Calculated properties

rhombohedral SrCaHf₂O₆ in No. 148, (0001) surface by the study of adsorption in HSE06 (starting from r2SCAN's structures) -> ΔE_F* (HSE06) 1.65 eV
monoclinic Ga₂Ti₂O₇ in No. 14 by the study of doping limits (r2SCAN, against HSE06's band edges) -> n-type pinning energy below the CBM 1.04 eV, p-type Fermi level limit above Ev 1.90 eV
BeB2O4 in I-42d by HSE06 (on a learned potential's structures, which DFT didn't relax again where its forces were small, with any size correction from that potential's own relaxations, and in HSE06's lattice) (remark: here with no correction for the supercell's size) -> HSE06-calculated migration energy Em of Cu_i along the easiest route 0.96 eV
orthorhombic Sr₃Mg₃Al₈ in No. 71, (012) surface by r²SCAN -> workfunction 3.35 eV
tetragonal LiGaTe₂ in No. 92 by r2SCAN+rVV10 -> E_form -0.66 eV/atom
CsK2Ag2H4I4F5 in P-42m by r²SCAN -> G 7 GPa, E-modulus 19 GPa
tetragonal Hf₂Co₂SnTe in No. 115, (112) surface by RPBE -> ΔE_C (RPBE) 2.33 eV
CsAg3Se2 in C2/m by HSE06 with spin-orbit coupling -> calculated band-gap energy 0.93 eV
zincblende MgSe in No. 216 by HSE -> E_form -1.41 eV/atom; vs observed: MgSe (rocksalt, Fm-3m): formation enthalpy = -272.3 kJ/mol (298 K)
orthorhombic SrAu₂SnS₄ in No. 20 by r²SCAN -> G 10 GPa, E-modulus 27 GPa
BiMg3Al5Te9 in P1 by r²SCAN -> volumetric mass density 4.38 g/cm^3, energy relative to competing phases 33 meV/atom, cohesive energy Ec 3.19 eV/atom
orthorhombic La₂Au₅Ge₃ in No. 72 by r²SCAN -> magnetic moment per atom 0.00 Bohr magnetons per atom
cubic Ra₇Ba₂₅O₃₂ in No. 221 by r²SCAN -> average volume per atom 21.8 A^3/atom
rhombohedral Si₄BC₄P in No. 160, (112̄0) surface by r²SCAN -> E_surf 2.74 J m-2
rhombohedral NaInS₂ in No. 166 by r2SCAN+rVV10 -> magnetic moment per atom 0.00 Bohr magnetons per atom
CoSn2 in I4/mcm, (332) surface by r²SCAN -> workfunction 4.42 eV
MgNiF6 in R-3 by r2SCAN+rVV10 -> bulk elastic modulus 53 GPa
Mn3O3(AsO4) in Cm by r²SCAN -> E_form -1.76 eV/atom
monoclinic PbLa₂Bi₉O₂Se₇ in No. 8 by r²SCAN -> average volume per atom 29.8 A^3/atom
monoclinic BiMnO(PO₄) in No. 14 by r2SCAN+U -> magnetic moment per atom 0.00 Bohr magnetons per atom
rhombohedral CeMgZr₃N₆ in No. 160 by r²SCAN -> bulk elastic modulus 173 GPa
rhombohedral BeGaAsTe in No. 160 by r2SCAN+rVV10 -> volumetric mass density 5.19 g/cm^3, energy relative to competing phases 14 meV/atom, cohesive energy Ec 3.56 eV/atom
triclinic GeSbO₃(AsO₄) in No. 2 by r2SCAN+rVV10 -> magnetic moment per atom 0.00 Bohr magnetons per atom
cubic ThFe₄P₁₂ in No. 204, pH: 7 by a Pourbaix diagram (r2SCAN, with tabulated energies of ions and oxides) -> ΔG_pbx (pH 7, 0 V) 1.77 eV/atom, fraction of non-O, non-H atoms dissolved or released as gas at pH 7 and 0 V 94 %, volume ratio of oxygen-containing solid products to the parent phase at pH 7 and 0 V 0.2